{"formula": "MgFeCl₆", "sg": "R-3", "case": "ferromagnetic", "xc": "HSE", "maximum site-projected spin moment [μ_B]": 2.286}
{"formula": "TlCrF₆", "sg": "R-3", "case": "under biaxial strain of -0.75% in the (0001) plane", "xc": "SOGGA11-X", "maximum site-projected spin moment [μ_B]": 2.862}
{"formula": "Nd2O3", "sg": "P-3m1", "xc": "r²SCAN", "remark": "doubtful: the cell isn't fully relaxed", "maximum site-projected spin moment [μ_B]": 2.703, "experiment": "ordered moment 1.87 μB (trigonal A-type, ceramic, for Nd, 0.28 K, neutron powder diffraction)"}
{"formula": "C₁₄H₂₀MnN₂S₁₀", "sg": "P-1", "xc": "PBEsol+SOC", "maximum site-projected spin moment [μ_B]": 4.307, "maximum absolute site-resolved orbital moment m_orb [μ_B]": 0.004}
{"formula": "Ba₃IrO₆", "sg": "C2/m", "case": "biaxially strained by +2.4% in the (010) plane, cell otherwise fixed", "xc": "vdW-DF-cx", "maximum site-projected spin moment [μ_B]": 1.462}
{"formula": "Li₂PbMnCl₆", "sg": "P-1", "case": "parallel spin alignment", "xc": "r²SCAN", "maximum site-projected spin moment [μ_B]": 4.441}
{"formula": "ErNiAs", "sg": "F-43m", "xc": "PBEsol+U+SOC", "maximum site-projected spin moment [μ_B]": 2.848, "maximum absolute site-resolved orbital moment m_orb [μ_B]": 3.412}
{"formula": "WRhCoCu", "sg": "F-43m", "xc": "GGA-PBEsol", "remark": "doubtful", "maximum site-projected spin moment [μ_B]": 0.439}